Simulation summary

Task: estimate the MS2 result for CuZr (space group Cmcm).
Answer: N(E) within ~0.2 eV of E_F 0.956 states/eV per atom and average electron speed at the Fermi level 2.433 10⁵ m/s

Task: estimate the PBE result for Ag2AsBiSr2 (space group No. 187) (remark: doubtful).
Answer: N(E) within ~0.2 eV of E_F 0.056 states/eV per atom

Q: What does PBEsol give for FeMn (space group No. 123) (same cell size and shape as MnGa)?
A: The N(E) within ~0.2 eV of E_F is 1.888 states/eV per atom, the average electron speed at the Fermi level is 2.338 10⁵ m/s, the spin polarisation near the Fermi level is 12.50 % and the highest spin moment of any atom is 1.952 μB.

Q: What does r²SCAN give for CaLi2 (space group No. 227)?
A: The N(E) within ~0.2 eV of E_F is 0.713 states/eV per atom, the shear modulus (VRH average) is 7.56 GPa, the VRH Young's modulus is 19.59 GPa, the elastic constant C11 is 24.58 GPa, the elastic constant C12 is 11.69 GPa and the elastic constant C44 is 8.41 GPa.

Q: What does LDA give for AgIn (space group No. 6) (+1.6% biaxial strain parallel to (001))?
A: The N(E) within ~0.2 eV of E_F is 0.318 states/eV per atom.

Q: What does PBEsol give for AsNbPTa (space group No. 44) (-1.5% biaxial strain parallel to (010))?
A: The N(E) within ~0.2 eV of E_F is 0.159 states/eV per atom, the average electron speed at the Fermi level is 3.673 10⁵ m/s, the elastic strain energy is 6.645 meV per atom and the average in-plane stress (tensile positive) is -4.248 GPa.

Q: What does PBE give for HfMoS4 (space group No. 115)?
A: The N(E) within ~0.2 eV of E_F is 0.174 states/eV per atom, the spin polarisation near the Fermi level is 32.31 % and the highest spin moment of any atom is 1.701 μB.

Q: What does PBE+D3(BJ) give for ReS2Se2V (space group No. 156) (pressure: 1.5 GPa)?
A: The N(E) within ~0.2 eV of E_F is 0.872 states/eV per atom.

Task: estimate the SCAN result for Ge2TaTi (space group No. 25) (-1% biaxial strain parallel to (100)).
Answer: N(E) within ~0.2 eV of E_F 0.424 states/eV per atom and average electron speed at the Fermi level 6.130 10⁵ m/s

Task: estimate the PBEsol result for Fe3Ga (space group No. 225) (same cell size and shape as Fe3Si).
Answer: N(E) within ~0.2 eV of E_F 0.850 states/eV per atom, average electron speed at the Fermi level 2.339 10⁵ m/s, spin polarisation near the Fermi level -14.72 %, highest spin moment of any atom 2.260 μB, free-carrier plasma energy averaged over all directions 3.942 eV and ⟨ρλ⟩ (orientational average) 10.28 10⁻¹⁶ Ω m²
When unstrained Fe3Ga (Fm-3m) is measured, the ordered moment is 2.5 μB (for Fe).

Task: estimate the r²SCAN+D3(BJ) result for 2H-S2Ta.
Answer: N(E) within ~0.2 eV of E_F 0.727 states/eV per atom

Q: What does PBEsol give for IrMo (space group No. 164) (same cell size and shape as RuIr)?
A: The N(E) within ~0.2 eV of E_F is 0.815 states/eV per atom, the average electron speed at the Fermi level is 4.814 10⁵ m/s, the free-carrier plasma energy averaged over all directions is 6.834 eV, the free-carrier plasma energy in the ab plane is 7.414 eV, the unscreened plasma frequency along c is 5.493 eV and the ⟨ρλ⟩ (orientational average) is 6.268 10⁻¹⁶ Ω m².

Task: estimate the LDA result for ordered Zr0.5Ti0.5N (space group No. 166).
Answer: N(E) within ~0.2 eV of E_F 0.406 states/eV per atom and average electron speed at the Fermi level 6.655 10⁵ m/s

Task: estimate the PBEsol result for hcp La (space group No. 194).
Answer: N(E) within ~0.2 eV of E_F 1.833 states/eV per atom and average electron speed at the Fermi level 3.779 10⁵ m/s

Q: What does LDA give for CuO (space group Cmce) (remark: doubtful)?
A: The N(E) within ~0.2 eV of E_F is 0.891 states/eV per atom.

Task: estimate the PBE result for Y3Si2Cl (space group P-3m1).
Answer: N(E) within ~0.2 eV of E_F 0.333 states/eV per atom

Task: estimate the PBE result for ScPb2VO6 (space group P4/mmm) (remark: doubtful).
Answer: N(E) within ~0.2 eV of E_F 0.050 states/eV per atom

Q: What does LDA give for Ga2NSb (space group No. 156)?
A: The N(E) within ~0.2 eV of E_F is 0.349 states/eV per atom.

Task: estimate the r²SCAN result for TaW2N3 (space group R32) (on the lattice of TaNb2N3).
Answer: N(E) within ~0.2 eV of E_F 0.477 states/eV per atom

Task: estimate the WC result for WCrGe2Si2 (space group Amm2) (remark: doubtful).
Answer: N(E) within ~0.2 eV of E_F 0.181 states/eV per atom

Task: estimate the r²SCAN+D3(BJ) result for InBP2 (space group P3m1).
Answer: N(E) within ~0.2 eV of E_F 0.053 states/eV per atom

Task: estimate the LDA result for AlAs2B3N2 (space group No. 156) (same cell size and shape as AlB3N2P2).
Answer: N(E) within ~0.2 eV of E_F 0.201 states/eV per atom

Task: estimate the r²SCAN result for Ni6In2BiSb (space group Pmm2) (-0.5% biaxial strain in the (100) plane).
Answer: N(E) within ~0.2 eV of E_F 0.546 states/eV per atom, elastic strain energy 0.449 meV per atom and average in-plane stress (tensile positive) -1.116 GPa

Task: estimate the r²SCAN result for Cr3Te (space group No. 225).
Answer: N(E) within ~0.2 eV of E_F 0.852 states/eV per atom, spin polarisation near the Fermi level -18.33 % and highest spin moment of any atom 1.058 μB